## Sc3BiO6 (R3)
DFT (PBEsol) results
min. optical phonon freq. at Γ (imag. as negative): 127.3 1/cm
mean high-frequency relative permittivity: 5.618

## Mg2AsI (R3m)
vdW-DF results
remark: without LO-TO splitting
top zone-centre optical mode: 342 1/cm

## CoSb2O6 (P4_2/mnm)
DFT (PBEsol) results
volume: 11.3 Å^3/atom
expt.: volume 11.14 Å³/atom (diffraction)

## In3P2Sb (Imm2)
DFT (PBE) results
bulk modulus B0: 50 GPa

## PtRuNi2Si4 (Pm)
SevenNet-0 (machine-learned potential) results
bulk modulus B0: 164 GPa

## Pb2SeTe (P4mm), -0.5% uniaxial strain along [001]
HSE06@PBE results
calculated E_gap: 0.63 eV
expt.: unstrained PbSe0.5Te0.5 (alloy, Fm-3m): band gap 0.3 eV (300 K, optical gap)

## CoPtCu (P3m1), biaxially strained by +1.5% in the (0001) plane
DFT (PBEsol) results
magnetization M: 0.66 Bohr magnetons per atom

## rhombohedral perovskite BiAlO3, biaxially strained by -1% in the (0001) plane
r2SCAN meta-GGA results
strain energy: 3.242 meV atom⁻¹
⟨σ∥⟩ (tension positive): -4.429 GPa